{"formula": "tetragonal MgFe₂AlN₄", "sg": "I4̄, No. 82", "xc": "r²SCAN", "net magnetization [μ_B/atom]": 0.1}
{"formula": "cubic Sc2O3", "sg": "Ia-3", "case": "temperature: 900, bands: hse06, carriers: electrons, doping: 19", "xc": "strained cells' levels (r2SCAN, without spin-orbit coupling)", "deformation potential Ξ of the conduction band [eV]": 0.7}
{"formula": "monoclinic RbBiSb", "sg": "C2/m, No. 12", "case": "(401̄) slab", "xc": "r²SCAN", "specific surface energy [J/m^2]": 0.2}
{"formula": "orthorhombic La₂O₃", "sg": "Cmc2₁, No. 36", "xc": "HSE06", "calculated direct band gap [eV]": 5.23, "volumetric mass density [g/cm^3]": 6.33, "formation energy with respect to competing phases [meV atom⁻¹]": 75, "measured": "La2O3 (C-form, Ia-3): optical gap 5.6 eV (film, onset of strong absorption, UV absorption edge); La2O3 (P-3m1): density 6.51 g/cm³ (approximate)"}
{"formula": "rhombohedral MoTeSe", "sg": "R3m, No. 160", "xc": "Meep, on r2SCAN with the gap of HSE06", "extinction ratio of the wire grid at 365 nm [dB]": 50.8, "transmission of the wire grid at 365 nm [%]": 60}
{"formula": "orthorhombic Gd₂Fe₃Ni₇", "sg": "Cmmm, No. 65", "xc": "PBEsol", "electrical resistivity due to phonon scattering at 300 K along the least resistive direction [μΩ cm]": 17.02, "average transport spin polarization P (phonon scattering only) [%]": -77, "magnitude of the mean phonon-limited current spin polarization [%]": 77, "maximum spin polarization of the phonon-limited current over all directions [%]": 90}
{"formula": "rhombohedral MnHfO₃", "sg": "R3̄, No. 148", "xc": "r2SCAN+U", "ω_max(Γ) without LO-TO splitting [cm^-1]": 656, "strongest IR peak intensity normalized to the sum of all IR intensities [%]": 38, "integrated molar absorption coefficient of the strongest IR line [km/mol per formula unit]": 1644, "total IR intensity per unit volume [km/mol per Å³]": 71.31, "ν (strongest IR line) [cm^-1]": 279}
{"formula": "tetragonal SrIr₂As₂", "sg": "I4/mmm, No. 139", "case": "(116) slab", "xc": "r²SCAN", "specific surface energy [J/m^2]": 0.8}
{"formula": "monoclinic Na₆Cu₃Ti₂GeO₁₂", "sg": "Pc, No. 7", "xc": "r2SCAN+U", "remark": "without LO-TO splitting", "highest phonon wavenumber at q = 0 (without LO–TO splitting) [cm^-1]": 810}
{"formula": "orthorhombic GeW₂O₆", "sg": "Pbcn, No. 60", "xc": "r2SCAN+U", "largest atomic magnetic moment [μB]": 0.85, "μ_0M [T]": 0.00, "energy gain of the FM state over the most stable alternative spin configuration [meV per magnetic atom]": -127}
{"formula": "orthorhombic Fe₃Pt", "sg": "Immm, No. 71", "xc": "r²SCAN", "V/N [Å^3/atom]": 13, "measured": "Fe3Pt (Pm-3m): volume 12.97 Å³/atom (diffraction)"}
{"formula": "rhombohedral Ag₂NbSbO₆", "sg": "R3̄, No. 148", "case": "(112̄3) slab", "xc": "r²SCAN", "specific surface energy [J/m^2]": 1.1}
{"formula": "trigonal GeSiBr", "sg": "P3̄m1, No. 164", "case": "temperature: 300, bands: hse06, carriers: electrons, doping: 19", "xc": "phonons at Γ and the response to a field (r2SCAN+rVV10)", "relative permittivity ε_r (static, AMSET input)": 8.5, "effective PO phonon energy ħω_PO [meV]": 9}
{"formula": "monoclinic CaTiSiO₅", "sg": "C2/c, No. 15", "xc": "an independent-particle absorption spectrum (r2SCAN, shifted to HSE06's gap)", "calculated optical absorption edge minus bandgap [eV]": 0.12, "refractive-index anisotropy at 589 nm": 0.181, "index of refraction n for 589 nm light": 1.98, "measured": "refractive index 1.9 (sphene (titanite), at 589 nm, least principal value); CaTiSiO5 (titanite, P21/c): size of the birefringence 0.134 (single crystal, at 589 nm)"}
{"formula": "orthorhombic MgMoTeO₆", "sg": "P2₁2₁2, No. 18", "xc": "DD-RSH-CAM with spin-orbit coupling", "calculated band gap E_g [eV]": 5.2}
{"formula": "orthorhombic Ba₂PdF₆", "sg": "Cmce, No. 64", "xc": "r2SCAN-L", "average ¹⁹F NMR chemical shielding [ppm]": 406, "spread in fluorine-19 nuclear shielding constants among sites [ppm]": 396}
{"formula": "trigonal Y₂Sc₃Se₅", "sg": "P3m1, No. 156", "xc": "r²SCAN", "volumetric mass density [g/cm^3]": 5.36, "formation energy with respect to competing phases [meV atom⁻¹]": 11, "cohesion energy [eV/atom]": 5.19, "DOS at E_F [per eV per atom]": 0.31}
{"formula": "AgCuAl2Se4", "sg": "I-42m", "xc": "HSE06", "calculated band gap E_g [eV]": 1.8}
{"formula": "monoclinic RbSc₂NbO₆", "sg": "C2/m, No. 12", "xc": "PBE0", "formation energy from the elements [eV/atom]": -3.1}
{"formula": "triclinic Na₂Cr₃Hf₄Si₃O₂₄", "sg": "P1, No. 1", "xc": "r²SCAN", "formation energy from the elements [eV/atom]": -2.7}
{"formula": "tetragonal CaMn₂Al₂", "sg": "I4/mmm, No. 139", "xc": "revTPSS", "net magnetization [μ_B/atom]": 0.0}
{"formula": "half-Heusler HfCoSb", "xc": "optB86b-vdW", "V/N [Å^3/atom]": 18}
{"formula": "rhombohedral ZnSc₈Hf₃Zr₄N₁₆", "sg": "R3̄m, No. 166", "xc": "r²SCAN", "formation energy from the elements [eV/atom]": -2.0}
{"formula": "rhombohedral HgGa₂Si₆Se₂", "sg": "R3̄m, No. 166", "xc": "r2SCAN+rVV10", "formation energy from the elements [eV/atom]": -0.2}
{"formula": "trigonal KCu₂ScB₂S₆", "sg": "P3̄, No. 147", "case": "gap: HSE06, wavelength: 589, thickness: 500", "xc": "r2SCAN with independent particles and HSE06's gap", "difference in optical absorption threshold between polarizations [eV]": 0.10, "linear absorption coefficient at a wavelength of 589 nm [per μm]": 0.00, "photovoltaic efficiency limit for an absorber thickness of 500 nm [%]": 5.8, "IPA optical dielectric constant": 5.08, "Abbe number V_d": 7.4}
{"formula": "cubic Ca₃TlN", "sg": "Pm3̄m, No. 221", "case": "spin-orbit: if heavy", "xc": "the bands' velocities (r2SCAN, with PBEsol's spin-orbit correction)", "ħω_p (r²SCAN) [eV]": 3.01}
{"formula": "SOF2", "sg": "P21", "case": "(111) surface", "xc": "r2SCAN+rVV10", "specific surface energy [J/m^2]": 0.2}
{"formula": "rhombohedral PtAuTe₂", "sg": "R3m, No. 160", "case": "spin-orbit: if heavy", "xc": "the Boltzmann equation for a metal (r2SCAN, scaled by Ziman's formula, with PBEsol's spin-orbit correction)", "ρ_ph(77 K) from Ziman's formula (r2SCAN, with any SOC correction) [μΩ cm]": 3.47}
{"formula": "tetragonal HfZr₂Pd", "sg": "P4mm, No. 99", "xc": "r²SCAN", "bulk modulus B_0 [GPa]": 119}
{"formula": "orthorhombic PtGeO₄", "sg": "Cmmm, No. 65", "case": "(010) slab", "xc": "r²SCAN", "vacuum work function [eV]": 6.7}
{"formula": "orthorhombic Ti₂V₃O₁₀", "sg": "Pmn2₁, No. 31", "xc": "r2SCAN+U", "remark": "without LO-TO splitting", "highest phonon wavenumber at q = 0 (without LO–TO splitting) [cm^-1]": 818}
{"formula": "NiSc5N4", "sg": "P63/mmc", "xc": "r²SCAN", "elastic shear modulus [GPa]": 104, "Young's modulus [GPa]": 259}